Ta₄CoAs (P4/nbm) by r2SCAN+rVV10 → modulus of elasticity in shear 144 GPa, E 357 GPa
K₂InSb (Pbcm) by DFT (r2SCAN) → modulus of elasticity in shear 12 GPa, E 29 GPa
Y₄BiSe₂ (Cmcm) by DFT (r2SCAN) → modulus of elasticity in shear 28 GPa, E 74 GPa
CaY₃Ag₄ (P4/mmm) by r2SCAN+rVV10 → modulus of elasticity in shear 28 GPa, E 73 GPa
2H-BaCoO3 (P63/mmc) by DFT (r2SCAN) → modulus of elasticity in shear 34 GPa, E 93 GPa
BiIn2GaS6 (P21/m) by r2SCAN+rVV10 → modulus of elasticity in shear 25 GPa, E 62 GPa
cubic TiAl₃ by DFT (r2SCAN) → modulus of elasticity in shear 79 GPa, E 192 GPa [lab value: TiAl3 (tI8, I4/mmm): shear modulus 93 GPa (polycrystal, average of single-crystal constants); TiAl3 (I4/mmm): Young's modulus 220 GPa (nanoindentation)]
MnP-type NiSi by DFT (r2SCAN) → modulus of elasticity in shear 93 GPa, E 239 GPa [lab value: NiSi (Pnma): Young's modulus 132 GPa (average for polycrystalline thin film)]
Co(SCN)₂ (C2/m) by DFT (r2SCAN) → modulus of elasticity in shear 11 GPa, E 28 GPa
Ta₄Nb₄Ru (I4/mmm) by r2SCAN+rVV10 → modulus of elasticity in shear 54 GPa, E 150 GPa
Y2Zr3Si4 (P41212) by DFT (r2SCAN) → modulus of elasticity in shear 76 GPa, E 188 GPa
Hf₄CoPt (I422) by DFT (r2SCAN) → modulus of elasticity in shear 25 GPa, E 71 GPa
GaSiP (Imm2) by r2SCAN+rVV10 → modulus of elasticity in shear 61 GPa, E 149 GPa
Ti₃ON (R3c) by DFT (r2SCAN) → modulus of elasticity in shear 127 GPa, E 322 GPa
AgCu₂TaSe₄ (P4̄2m) by r2SCAN+rVV10 → modulus of elasticity in shear 18 GPa, E 47 GPa
AgTaS2 (P63/mmc) by r2SCAN+rVV10 → modulus of elasticity in shear 37 GPa, E 99 GPa
α-Bi₂Te₃ by r2SCAN+rVV10 → modulus of elasticity in shear 18 GPa, E 45 GPa [lab value: shear modulus 18 GPa (polycrystal, 300 K, resonant ultrasound), Young's modulus 47 GPa (polycrystal, 300 K, resonant ultrasound)]
NdCu3Fe4O12 (Im-3) by r2SCAN+U+rVV10 → modulus of elasticity in shear 105 GPa, E 270 GPa
Tm₃Os (Pnma) by DFT (r2SCAN) → modulus of elasticity in shear 35 GPa, E 92 GPa
Hg3BeSe4 (I-42m) by r2SCAN+rVV10 → modulus of elasticity in shear 19 GPa, E 50 GPa
CaCuSn (P6₃/mmc) by DFT (r2SCAN) → modulus of elasticity in shear 28 GPa, E 71 GPa
ScNi5 (F-43m) by DFT (r2SCAN) → modulus of elasticity in shear 87 GPa, E 224 GPa
Gd₇Ni₂Te₂ (Imm2) by DFT (r2SCAN) → modulus of elasticity in shear 27 GPa, E 71 GPa
NaSm3Ti2Sb2O14 (P2/c) by DFT (r2SCAN) → modulus of elasticity in shear 101 GPa, E 254 GPa